Computed values

formula	space group	case	expt.	theory	remark	result
monoclinic Mn2IrCo	C2/m, #12	-	-	GGA-PBEsol	not the ground state	volume 11.3 Å³/atom
trigonal AlB2As3	P-3m1, #164	at 4.5 GPa	-	PBEsol+D3(BJ)	-	density of states within about 0.4 eV of the Fermi level 0.330 states/eV per atom
tetragonal K2TaNbO6	P4/mmm, #123	+2.4% uniaxial strain along [001]	-	PET-OMat-S (machine-learned potential)	-	lowest optical phonon at the zone centre (negative if imaginary) -266.7 cm⁻¹
hexagonal ordered Si0.5Ge0.5	P-6m2, #187	+1.6% biaxial strain in the (0001) plane	-	r²SCAN	doubtful	mean electronic relative permittivity 13.08
monoclinic GaAl7As4Sb4	Cm, #8	+3% biaxial strain in the (100) plane, other dimensions held	-	optB88-vdW	-	hole mass (harmonic mean over directions) 0.146 m_e
monoclinic Y2Sc3N5	C2/m, #12	+0.8% uniaxial strain along [100]	-	GGA-PBEsol	-	longest distance from N to its first shell of neighbours 2.404 Å; mean transverse strain -0.155 %
SnGe4Se3Te2	R3m	-	-	mBJ	-	hole mass (harmonic mean over directions) 0.075 m_e
cubic Li3Ag	Fm-3m, #225	+0.8% biaxial strain in the (001) plane	-	MACE-MPA-0 (machine-learned potential)	-	energy relative to the unstrained cell 0.038 meV/atom; mean in-plane stress, positive in tension 0.050 GPa
tetragonal ordered Nb0.5Ta0.5Si	P4/mmm, #123	-	-	GGA-PBE	-	bulk modulus 157 GPa
monoclinic Cd2SeSO8	Pm, #6	-1% biaxial strain in the (001) plane	-	GGA-PBE	doubtful	hole mass (harmonic mean over directions) 2.232 m_e
B2 YZn	Pm-3m	-	-	GGA-PBE	without LO-TO splitting	highest zone-center phonon frequency 140 cm-1
rhombohedral B2NP	R3m, #160	-2% biaxial strain in the (0001) plane	-	PET-MAD-S 1.6 (machine-learned potential)	-	lowest optical phonon at the zone centre (negative if imaginary) 307.2 cm⁻¹
ZB InP	-	+2% biaxial strain in the (001) plane	unstrained InP (F-43m): volume 25.03 Å³/atom (diffraction)	Vashishta (force field)	-	volume 25.7 Å³/atom
HfSe2	-	sheet, on the lattice of HfS2	-	GGA-PBEsol	-	mean distance to the nearest neighbour 2.633 Å; height between the outermost atoms 3.245 Å; mean distance from the Se site to its 3 nearest neighbours 2.633 Å
hexagonal RhPtCu6	P-6m2, #187	+2% biaxial strain in the (10-10) plane	-	WC	-	density of states within about 0.2 eV of the Fermi level 0.586 states/eV per atom
chalcopyrite AgInSe2	I-42d	+2% biaxial strain in the (001) plane	unstrained AgInSe2 (I-42d): volume 27.00 Å³/atom (diffraction)	PET-OMat-S (machine-learned potential)	-	volume 29.3 Å³/atom
monoclinic MnFe3P2	Pm, #6	-	-	GGA-PBE	-	volume 11.3 Å³/atom
rhombohedral Bi2TiAlO6	R3, #146	-	-	PET-OMat-S (machine-learned potential)	-	elastic constant C44 45.16 GPa; Poisson's ratio (Hill average) 0.327; longitudinal speed of sound in a polycrystal 4.555 km/s; transverse speed of sound in a polycrystal 2.312 km/s; elastic Debye temperature 335.3 K
GeSb2SeTe3	-	sheet	-	GGA-PBE	-	lattice constant a 4.203 Å; mean distance to the nearest neighbour 2.937 Å; height between the outermost atoms 11.06 Å; shortest distance from Se to its first shell of neighbours 2.687 Å; longest distance from Se to its first shell of neighbours 2.687 Å
monoclinic Fe2PtNi	P2/m, #10	-	-	r²SCAN	-	density of states within about 0.2 eV of the Fermi level 0.854 states/eV per atom; mean Fermi velocity 3.364 10⁵ m/s; spin polarisation near the Fermi level -64.03 %; largest spin moment on one atom 3.043 μB
ordered W0.5Mo0.5S2	-	sheet, +3.2% uniaxial strain along a shortest lattice vector	-	GFN1-xTB (tight binding)	-	lowest optical phonon at the zone centre (negative if imaginary) 111.1 cm⁻¹
orthorhombic ordered Ta0.5Nb0.5O2	Cmmm, #65	-	-	SevenNet-0 (machine-learned potential)	without LO-TO splitting	highest zone-center phonon frequency 601 cm-1
monoclinic ZrPdTe2S2	P2/m, #10	-	-	LAK	-	density of states within about 0.2 eV of the Fermi level 0.223 states/eV per atom
Li2BC2	I4/mmm	-	-	GGA-PBEsol	without LO-TO splitting	highest zone-center phonon frequency 1522 cm-1
cubic Ta2ReRu	Fm-3m, #225	-	-	MS2	-	volume 15.7 Å³/atom
hexagonal Cu2NbN2Br	P-6m2, #187	-	-	PET-MAD-S 1.6 (machine-learned potential)	-	volume 13.0 Å³/atom
rocksalt NaBr	-	-	NaBr (Fm-3m): highest zone-centre phonon 135 cm⁻¹ (film, far-infrared transmission)	GGA-PBE	doubtful; without LO-TO splitting	highest zone-center phonon frequency 134 cm-1
KNaAl2Te4	I422	-3% uniaxial strain along [001]	-	GGA-PBEsol	without LO-TO splitting	highest zone-center phonon frequency 343 cm-1
B1 RbCl	-	-	formation enthalpy -435.4 kJ/mol, or -2.256 eV/atom (B1, 298.15 K)	r²SCAN+D3(BJ)	doubtful: it includes the strain energy of another functional's geometry	formation energy -2.29 eV/atom
HfTa2C3	Immm	-1.5% biaxial strain in the (001) plane	-	PW91	-	volume 11.4 Å³/atom
trigonal InAlNSb	P3m1, #156	-2% uniaxial strain along [0001]	-	LDA	-	volume 20.6 Å³/atom
PbCdTe2	P3m1	-	-	LDA	-	mean electron effective mass 0.29 m_e